Within r²SCAN+rVV10, Ba5La3Sb6 in Pc is found to have a volume per atom of 37.3 Å^3/atom.
Within DFT-r2SCAN, Fr3WAsSe3 in Pnma is found to have a volume per atom of 41.8 Å^3/atom.
Within DFT-r2SCAN, Ir₃PtZnGa₃ in P4mm, No. 99 is found to have a volume per atom of 13.9 Å^3/atom.
Within DFT-r2SCAN, WGaSn in P4/nmm, No. 129 is found to have a volume per atom of 18.0 Å^3/atom.
BaCuTeF in P4/nmm was studied in DFT-r2SCAN, where its volume per atom equals 23.0 Å^3/atom.
Within DFT-r2SCAN, Ta5Ni13Pd2 in I4/m is found to have a volume per atom of 12.5 Å^3/atom.
HgCd2SeS2 in Cmc21 was studied in HSE06+D3, where its volume per atom equals 25.7 Å^3/atom.
Pb₇Al₁₆CrSe₁₆S₁₆ in P2, No. 3 was studied in HSEsol, where its volume per atom equals 24.0 Å^3/atom.
Within DFT-r2SCAN, Mn₄₀Fe₁₅P in P1, No. 1 is found to have a volume per atom of 13.5 Å^3/atom.
Within r²SCAN+rVV10, TlBaSn₂N₂ in P3̄m1, No. 164 is found to have a volume per atom of 21.1 Å^3/atom.
ordered Hf₀.₅Ti₀.₅O₂ in Pca2₁, No. 29 was studied in DFT-r2SCAN, where its volume per atom equals 10.8 Å^3/atom.
ThNiCu in Pnma, No. 62 was studied in DFT-PBEsol, where its volume per atom equals 17.4 Å^3/atom.
TlCu12In6Al5S24 in P1 was studied in r²SCANh, where its volume per atom equals 20.1 Å^3/atom.
Within r²SCAN+rVV10, Cs₃Ag₁₄Cd₁₀ in P3̄, No. 147 is found to have a volume per atom of 27.5 Å^3/atom.
CsTi3GaBi4 in P6/mmm was studied in r²SCAN+rVV10, where its volume per atom equals 29.7 Å^3/atom.
Within r²SCAN+rVV10, Y2Mg2Si2Te in R3m is found to have a volume per atom of 26.0 Å^3/atom.
Within DFT-r2SCAN, HfFe8Si4 in Immm is found to have a volume per atom of 12.4 Å^3/atom.
Within DFT-HSE06, pseudobrookite Ga₂TiO₅ is found to have a volume per atom of 11.1 Å^3/atom.
Within DFT-r2SCAN, PbCuZn₇Co₁₅S₃₂ in R3m, No. 160 is found to have a volume per atom of 16.0 Å^3/atom.
Ni4Al3Si in P21 was studied in DFT-r2SCAN, where its volume per atom equals 11.8 Å^3/atom.
Within DFT-r2SCAN, La₃Mg₃HfNbO₁₂ in Ia3̄, No. 206 is found to have a volume per atom of 13.6 Å^3/atom.
Within r²SCAN+rVV10, CsBiO₂ in Pbcm, No. 57 is found to have a volume per atom of 23.9 Å^3/atom.
Within r²SCAN+rVV10, MnIn₃₁As₃₁Se in Cm, No. 8 is found to have a volume per atom of 28.1 Å^3/atom.
Within DFT-HSE06, Ba₁₂Sr₄Ca₇Mo₈O₄₅(BO₃) in P1, No. 1 is found to have a volume per atom of 14.5 Å^3/atom.
Within DFT-r2SCAN, Co₂FeSi in F4̄3m, No. 216 is found to have a volume per atom of 10.9 Å^3/atom.
Ta₂SbO₆F₃ in P3̄c1, No. 165 was studied in DFT-r2SCAN, where its volume per atom equals 14.0 Å^3/atom.
Cs₂LiGaAs₂ in Ibam, No. 72 was studied in HSE06+D3, where its volume per atom equals 26.9 Å^3/atom.
Within r²SCAN+rVV10, TlAlCl₆ in P2₁2₁2, No. 18 is found to have a volume per atom of 29.0 Å^3/atom.
Within r²SCAN+rVV10, Na₃C₆(BH₄) in P3̄m1, No. 164 (non-spin-polarized) is found to have a volume per atom of 12.1 Å^3/atom.
Cs2AgInCl6 double perovskite in Fm-3m was studied in r²SCAN+rVV10, where its volume per atom equals 28.3 Å^3/atom. In the lab, Cs2AgInCl6 (Fm-3m) shows a volume of 28.68 Å³/atom (213 K, diffraction).
Ni16AlSi7O32 in P-43m was studied in r²SCAN+U, where its volume per atom equals 9.4 Å^3/atom.
Hf2Ge in I4/mcm was studied in DFT-r2SCAN, where its volume per atom equals 19.2 Å^3/atom.